First-principles data

r2SCAN gives InAuSc2 [#123] (pressurized to 1 GPa) a change in volume of -1.108 %.
BEEF-vdW predicts that HgZnCuBS4 [#82] has a volume of 18.6 Å³/atom.
r2SCAN gives CsCl-type KH [#221] ((001) in-plane biaxial strain of +2.4%, no out-of-plane cell relaxation) (remark: doubtful) a lowest optical phonon at the zone centre (negative if imaginary) of 380.5 cm⁻¹.
r2SCAN gives chalcostibite CuSbS2 [Pnma] (+2.4% uniaxial strain along [100]) an energy relative to the unstrained cell of 3.676 meV/atom and a uniaxial stress, positive in tension of 2.313 GPa.
PBEsol predicts that PtRuMoTa [#47] has a volume of 15.1 Å³/atom.
r2SCAN predicts that PtLa2Se [#166] has a density of states within about 0.2 eV of the Fermi level of 0.623 states/eV per atom, a Drude plasma energy (mean over directions) of 2.351 eV, a Drude plasma energy (in the basal plane) of 2.671 eV, a Drude plasma energy (along c) of 1.520 eV, a resistivity times mean free path, ρλ (mean over directions) of 36.71 10⁻¹⁶ Ω m² and a resistivity times mean free path, ρλ (in the basal plane) of 28.68 10⁻¹⁶ Ω m².
GFN1-xTB (tight binding) gives ordered In0.5Al0.5P [#115] ((110) biaxial strain, ε = +0.5%) a volume of 23.9 Å³/atom.
HSE06 predicts that Al2GaP2As [#119] has a calculated band gap of 2.22 eV.
MS1 predicts that ordered Mg0.75Zn0.25O [#65] ((001) in-plane biaxial strain of +3.6%, no out-of-plane cell relaxation) has a calculated band gap of 3.24 eV.
rVV10 gives Br2ICl [C2/m] (+1.5% biaxial strain in the (001) plane) (remark: doubtful: it relaxed to a cell whose proportions differ from the given one's by over 8%; without LO-TO splitting) a highest zone-center phonon frequency of 239 cm-1.
WC predicts that RuSrCs2O6 [#225] (remark: doubtful) has a hole mass (harmonic mean over directions) of 3.566 m_e.
rSCAN gives SnMnNa2Cl6 [#146] a largest spin moment on one atom of 4.533 μB.
optPBE-vdW predicts that Au3RbTe2 [#164] (remark: doubtful: it relaxed to a cell whose proportions differ from the given one's by over 8%) has a mean electron effective mass of 0.30 m_e.
SG4 gives Ti5AlMo3Ni3 [Cmm2] a volume of 14.1 Å³/atom.
r2SCAN+D3(BJ)-ATM gives MgIn2SiN4 [I-42m] a lowest optical phonon at the zone centre (negative if imaginary) of 148.2 cm⁻¹, a mean electronic relative permittivity of 5.466 and a long-wavelength refractive index (mean over directions) of 2.338.
r2SCAN predicts that Cd3BeTe4 [#25] (remark: without LO-TO splitting) has a highest zone-center phonon frequency of 418 cm-1.
r2SCAN predicts that HfAl2ZnO6 [#146] has a formation energy of -3.03 eV/atom.
r2SCAN predicts that CoNb2Ti [#44] (constrained to the TiMo2Co lattice) (remark: without LO-TO splitting) has a highest zone-center phonon frequency of 316 cm-1.
rSCAN predicts that CsK2OI [#123] (remark: doubtful: it includes the strain energy of another functional's geometry) has a formation energy of -1.40 eV/atom.
HSE06 predicts that MAX-phase InZr2N (+0.75% [0001] uniaxial strain) has a lowest optical phonon at the zone centre (negative if imaginary) of 65.32 cm⁻¹.
HISS predicts that VTiN [#129] has a lowest optical phonon at the zone centre (negative if imaginary) of 205.8 cm⁻¹.
LDA predicts that SnGaSe3 [#162] has a density of states within about 0.2 eV of the Fermi level of 0.069 states/eV per atom.
r2SCAN gives Na4FrBr5 [#71] a lowest optical phonon at the zone centre (negative if imaginary) of -53.40 cm⁻¹, a mean electronic relative permittivity of 2.666 and a long-wavelength refractive index (mean over directions) of 1.633.
PBEsol predicts that Co4P4SeS3 [#146] ((10-10) biaxial strain, ε = -1.2%) has a lowest optical phonon at the zone centre (negative if imaginary) of 179.5 cm⁻¹, a mean electronic relative permittivity of 20.88 and a long-wavelength refractive index (mean over directions) of 4.570.
BLYP predicts that Ir3ZrY2 [#164] (remark: doubtful: it includes the strain energy of another functional's geometry) has a formation energy of -0.95 eV/atom.
HSE06 gives Zn2PdMo [#123] an elastic constant C13 of 131.0 GPa, an elastic constant C33 of 211.9 GPa, an elastic constant C44 of 94.03 GPa, a Poisson's ratio (Hill average) of 0.339, a longitudinal speed of sound in a polycrystal of 5.073 km/s and a transverse speed of sound in a polycrystal of 2.502 km/s.
HSE12 predicts that PtErP [#216] has a largest spin moment on one atom of 3.019 μB.
r2SCAN gives t-NbLaO4 (remark: without LO-TO splitting) a highest zone-center phonon frequency of 807 cm-1. In the lab, NbLaO4 (C2/c) shows a highest zone-centre phonon of 803 cm⁻¹ (at room temperature, by Raman spectroscopy, on a polycrystal).
HSE06 predicts that AuPd4Hf [#216] has a Poisson's ratio (Hill average) of 0.347, a longitudinal speed of sound in a polycrystal of 4.365 km/s, a transverse speed of sound in a polycrystal of 2.113 km/s and an elastic Debye temperature of 278.3 K.
r2SCAN predicts that CsICl2 [#194] has a volume of 53.5 Å³/atom. When CsICl2 (R-3m) is measured, the volume is 35.27 Å³/atom (diffraction).
BEEF-vdW predicts that AgPd [#187] has a formation energy of -0.07 eV/atom.
PET-MAD-S 1.6 (machine-learned potential) gives IrKS2 [#164] an elastic constant C44 of 27.44 GPa, a Poisson's ratio (Hill average) of 0.286, a longitudinal speed of sound in a polycrystal of 4.359 km/s, a transverse speed of sound in a polycrystal of 2.388 km/s and an elastic Debye temperature of 290.6 K.